First-principles data

low-temperature CrI₃ by rVV10 => magnetic moment 0.75 μB per atom; vs experiment: saturation moment per atom 0.775 μB (BiI3 type)
Ge1 Mg2 O6 Zr1 (R3, rhombohedral) by MACE-MPA-0 (machine-learned potential) => formation energy -2.70 eV per atom
Co3Ta2Si4 (P-3m1) by MACE-MPA-0 (machine-learned potential) (remark: without LO-TO splitting) => highest zone-center phonon 341 cm⁻¹
Ge1 O2 (C2, monoclinic) by MACE-MPA-0 (machine-learned potential) => volume 20.2 Å³ per atom; vs experiment: Ge1 O2 (P42/mnm): volume 9.21 Å³/atom (diffraction)
ordered CdS₀.₅Se₀.₅ (P3m1, trigonal), (0001) plane strained biaxially by +0.5% by DFT (PBEsol) => electron effective mass 0.07 electron masses
D022 TiAl3 (I4/mmm), at 3 GPa by DFT (PBEsol) (remark: without LO-TO splitting) => highest zone-center phonon 363 cm⁻¹
Hf1 O4 S1, sheet by PW91 => ionization energy 4.79 eV
ordered TiSi₀.₇₅Ge₀.₂₅ (P2/m, monoclinic) by revPBE => volume 15.4 Å³ per atom
2H-NbSe₂ (P6₃/mmc, hexagonal), (0001) plane strained biaxially by +0.5% by optB88-vdW => density of states within about 0.2 eV of the Fermi level 0.933 states/eV per atom
ordered AlAs₀.₂₅Sb₀.₇₅ (R3m, rhombohedral), (0001) plane strained biaxially by +2% by PET-OMat-S+D3(BJ) (machine-learned potential) (remark: without LO-TO splitting) => highest zone-center phonon 355 cm⁻¹
C7 Ge3 Si2 (Cm, monoclinic), (100) plane strained biaxially by +2.4% by GFN1-xTB (tight binding) => density of states within about 0.4 eV of the Fermi level 0.201 states/eV per atom
As1 Ga1 (I4mm, tetragonal), under an applied pressure of 1.5 GPa by r²SCAN+SOC => density of states at the Fermi level 0.434 states/eV per atom, mean Fermi velocity 7.970 10⁵ m/s
Al2 Lu1 O6 Sc1 (I4̄2m, tetragonal) by HSE06 hybrid DFT => calculated smallest direct gap 4.766 eV
Co1 O1 Pd1 Se1 (R3m, rhombohedral) by CHGNet 0.3.0 (machine-learned potential) (remark: without LO-TO splitting) => highest zone-center phonon 441 cm⁻¹
Ba2 N2 Zn1 (I4/mmm, tetragonal), (100) plane strained biaxially by -2% by DFT-LDA (remark: without LO-TO splitting) => highest zone-center phonon 678 cm⁻¹
ordered Si₀.₅Ge₀.₅ (P3m1, trigonal), under an applied pressure of 4 GPa by GFN1-xTB (tight binding) => volume 22.1 Å³ per atom
Hf1 O6 Sn1 Sr2 (I4/m, tetragonal) by DFT (PBE) => formation energy -2.82 eV per atom
SnO, sheet by DFT (PBE) => lattice constant a 3.850 Å, mean distance to the nearest neighbour 2.257 Å, height between the outermost atoms 2.359 Å
HfNi12Ga3 (P4/mmm), +1% biaxial strain in the (001) plane by DFT-LDA => volume 11.1 Å³ per atom
Cd1 Hg1 Se1 Te1 (R3m, rhombohedral), uniaxial strain ε = +1% along [0001] by Stillinger-Weber (force field) => volume 31.0 Å³ per atom
O6 Pb2 Ti1 Zr1 (P4/mmm, tetragonal), P4/mmm before relaxation by DFT (PBE) (remark: doubtful) => electron effective mass 0.28 electron masses
orthorhombic ZnGeN₂, (001) plane strained biaxially by +1.5% by HSE06@PBE => calculated smallest direct gap 3.041 eV; vs experiment: unstrained ZnGeN2 (Pna21): band gap 3.2 eV (powder, diffuse reflectance at room temperature)
alpha-GaPO4 (P3121), -1% uniaxial strain along [11-20] by DFT (PBE) => energy relative to the unstrained cell 0.342 meV/atom, uniaxial stress, positive in tension -0.546 GPa
Cd1 O6 Sn1 Zn4 (R3, rhombohedral) by PW91 => calculated band gap 1.61 eV